With PET-OMat (a learned potential that was trained on PBE), at its own relaxed structure and not DFT's, we obtain for LaB4 in P4/mbm a ΔEf of -0.6 eV per atom.

When Pt5Se4 (P21/c) is measured, the volume is 18.35 Å³/atom (diffraction). With vdW-DF-cx, we obtain for luberoite (Pt5Se4) a cell volume per atom of 19 Å3/atom.